DFT results

[PBEsol] Sn₄SSe₂Te (Cmmm): average volume per atom = 27 Å³/atom
[PBEsol] NaLi₂Se₃S₆ (Imm2): average volume per atom = 21 Å³/atom
[PBEsol] TiMo3 (P4/mmm): average volume per atom = 15 Å³/atom
[PET-MAD-S 1.6 (machine-learned potential)] HfTaN₂ (P6₃/mmc): average volume per atom = 11 Å³/atom
[PBEsol] Mo₂RhNi (Pmmm): average volume per atom = 14 Å³/atom
[r2SCAN+SOC] Rh₃Zn (P6₃/mmc): average volume per atom = 14 Å³/atom
[rVV10] Bi₄SeTe₅ (R-3m), +0.8% uniaxial strain along [1-100]: average volume per atom = 35 Å³/atom
[HSE06] YNbO4 (F-43m): average volume per atom = 32 Å³/atom [experiment: YNbO4 (C2/c): volume 12.36 Å³/atom (diffraction)]